Ag₅Ni₂Sb₂O₁₀ (No. 12)
functional: r2SCAN
V/N: 13.8 Å³ per atom

SiNF₇ (No. 160)
functional: r2SCAN+rVV10
V/N: 15.9 Å³ per atom

intermetallic Ba₃Ir₄Sn₄ (No. 217)
functional: r2SCAN
V/N: 25.5 Å³ per atom

CsAlI4 (Pnma)
functional: r2SCAN+rVV10
V/N: 46.3 Å³ per atom

MgNi2P (Pnma)
functional: r2SCAN
V/N: 12.6 Å³ per atom

Th2Se3S (P-62m)
functional: r2SCAN+rVV10
V/N: 24.4 Å³ per atom

cadmium cobalt iron oxide Cd₃Co₃Fe₂O₁₂ (No. 230)
functional: r2SCAN+U
V/N: 11.5 Å³ per atom

Be₆AsP₃ (No. 5)
functional: r2SCAN
V/N: 13.5 Å³ per atom

intermetallic LaMgSn (No. 62)
functional: r2SCAN
V/N: 28.4 Å³ per atom

K₂MgSiS₄ (No. 4)
functional: r2SCAN+rVV10
V/N: 24.9 Å³ per atom

KFeO2 (P212121)
functional: r2SCAN+U
V/N: 15.6 Å³ per atom
lab value: KFeO2 (Pbca): volume = 15.55 Å³/atom (diffraction)

sodium calcium vanadium oxide NaCaV₂O₆ (No. 12)
functional: r2SCAN
V/N: 13.4 Å³ per atom

barium lutetium hafnium oxide Ba₄Lu₂Hf₄O₁₅ (No. 4)
functional: HSE06
V/N: 14.3 Å³ per atom

intermetallic Cu₂TiGa (No. 225)
functional: r2SCANh
V/N: 13.2 Å³ per atom

sodium iron oxide NaFe₂O₄ (No. 8)
functional: r2SCAN
V/N: 11.3 Å³ per atom

Cs2LiAlF6 (P-3m1)
functional: r2SCAN
V/N: 16.5 Å³ per atom

Ti2Ta3Pt3 (P63/mcm)
functional: r2SCAN
V/N: 16.7 Å³ per atom

NaLi3TiSe4 (P-43m)
functional: HSEsol
V/N: 25.4 Å³ per atom

La₃YMg₂Hf₂O₁₂ (No. 1)
functional: r2SCAN
V/N: 12.9 Å³ per atom

lithium cobalt fluoride Li₂CoF₄ (No. 74)
functional: r2SCAN+U
V/N: 10.4 Å³ per atom

NbVO₃(OH) (No. 9)
functional: r2SCAN+rVV10
V/N: 10.0 Å³ per atom

NASICON Na₄Zr₂Si₃O₁₂
functional: r2SCAN
V/N: 12.9 Å³ per atom
lab value: volume = 12.56 Å³/atom (diffraction)

AuTe₂Br (No. 63)
functional: optB86b-vdW
V/N: 28.5 Å³ per atom

TlNbO3 (R-3)
functional: r2SCAN
V/N: 17.6 Å³ per atom